Simulation summary

formula	space group	theory	result	measured
rhombohedral AgGaO₂ (silver gallate)	R3m	DFT-PBEsol	theoretical smallest direct gap 1.139 eV	AgGaO2 (Pna21): band gap = 2.19 eV (powder)
monoclinic PbCd₅S₂Se₄	Cm	DFT-r2SCAN	volume 29.1 Å³/atom	-